Simulation summary

MgCd2WN4 (space group #121) by r2SCAN meta-GGA => volume per atom 14.5 Å^3/atom
Ta4N3 (space group #139) by r2SCAN+SOC => volume per atom 11.7 Å^3/atom
AlBN2 (space group Pm), -0.75% biaxial strain in the (100) plane by DFT-LDA => volume per atom 9.1 Å^3/atom
SnCd3SSe3 (space group R3m) by SevenNet-l3i5 (machine-learned potential) => volume per atom 24.0 Å^3/atom
Ta2Pd3 (space group Fmmm) by vdW-DF2 => volume per atom 17.6 Å^3/atom
InGeSb (space group #8) by HSE06 hybrid DFT => volume per atom 24.8 Å^3/atom
bismuth metasilicate (Bi2SiO5) (space group #36) by r2SCAN-L => volume per atom 14.0 Å^3/atom
Cs2LaBiTe4 (space group #10) by DFT (PBEsol) => volume per atom 40.8 Å^3/atom
aluminum monoxycarbide (Al2CO) (space group #122) by r2SCAN meta-GGA => volume per atom 11.2 Å^3/atom
MgAgAs-type TiPtGe, uniaxial strain ε = +1% along [001] by r2SCAN meta-GGA => volume per atom 17.6 Å^3/atom
Ti2Ga (space group #139) by DFT (PBEsol) => volume per atom 15.8 Å^3/atom; vs experiment: Ti2Ga (P63/mmc): volume 16.15 Å³/atom (diffraction)
PtAu2 (space group C2/m), -1.2% uniaxial strain along [100] by DFT (PBEsol) => volume per atom 16.3 Å^3/atom